Calculated properties

| Compound | Symmetry | Case | Theory | Theoretical direct band gap [eV] | measured |
|---|---|---|---|---|---|
| SO6I2 | C2/c | sheet, 2 layers | HSE06@PBE | 3.292 | - |
| lutetium oxide Lu₂O₃ | P3̄m1 | (0001) face, 16.9 Å thick film | HSE06@PBE | 5.875 | bulk Lu2O3 (Ia-3): band gap = 5.79 eV (optical spectra) |
| SnPtS4 | Imma | (110) surface, 7.6 Å film | PBE0@PBE | 1.994 | - |
| CdSiCl₆ | R3 | two-dimensional (2D) nanosheet, 2L | DFT-HSE06 | 5.151 | - |
| TaVO5 | P21/m | sheet, 2 layers | DFT-r2SCAN | 2.457 | - |
| In₂AlAs₂Sb | Imm2 | - | rSCAN | 0.408 | - |
| C | Fd-3m | (111) surface, 10.3 Å film, hydrogen-capped | DFT-HSE06 | 3.384 | bulk C (diamond, Fd-3m): smallest direct gap = 7.3 eV |
| In2Ga2AlAs5 | R3m | (11-20) surface, 4.2 Å film | DFT-PBE | 1.739 | - |
| zinc blende CdSe | F4̄3m | (110) face, 6.4 Å thick film | DFT-HSE06 | 2.420 | bulk CdSe (zincblende, F-43m): band gap = 1.67 eV |
| In₂GaAs₂Sb | Imm2 | (010) face, 13.1 Å thick film | PBEsol+D3(BJ) | 0.491 | - |
| ZrSiO₄ | - | (110) thin film, t ≈ 9 Å, outermost O atoms replaced with Se | HSE06@PBE | 2.948 | - |
| LiC | Immm | (100) surface, 9.1 Å film | HSE06@PBE | 4.661 | - |
| ZrPCl | P3m1 | two-dimensional (2D) nanosheet, 2L | HSE06@PBE | 2.144 | - |
| MgZnO2 | Cm | - | HSE06@PBE | 3.579 | MgZnO2 (alloy, P63mc): band gap = 4.5 eV (film) |
| cadmium zinc telluride Cd₂ZnTe₃ | Imm2 | - | HSE06@PBE | 1.626 | - |
| barium lanthanum hafnium oxide BaLa₂HfO₆ | P2₁/c | (001) face, 17.4 Å thick film | DFT-PBEsol | 3.058 | - |
| HfZrO4 | Cmmm | - | HSE06@PBE | 5.610 | - |
| CsAsF₆ | R3̄ | (112̄0) face, 3.7 Å thick film | DFT-r2SCAN | 6.793 | - |
| CuGaSSe | Cc | - | DFT-HSE06 | 1.768 | CuGaSSe (I-42d): band gap = 2.08 eV (experimental value quoted from Samanta) |
| α-WO₃ | P4/ncc | (100) face, 13.1 Å thick film | DFT-HSE06 | 2.327 | bulk WO3 (P21/c): smallest direct gap = 3.5 eV (direct optical gap, photoelectrochemical) |
| zinc blende AlN | - | (110) face, 13.9 Å thick film | HSE06@PBE | 4.117 | AlN (F-43m): smallest direct gap = 5.93 eV (film, spectroscopic ellipsometry) |
| sinoite (Si₂N₂O) | - | (010) face, 8.3 Å thick film | PBE0@PBE | 5.316 | - |
| MgSn5O6 | Pm | sheet, 2 layers | HSE06@PBE | 2.382 | - |
| Ga3P2As | P3m1 | - | HSE06@PBE | 2.108 | - |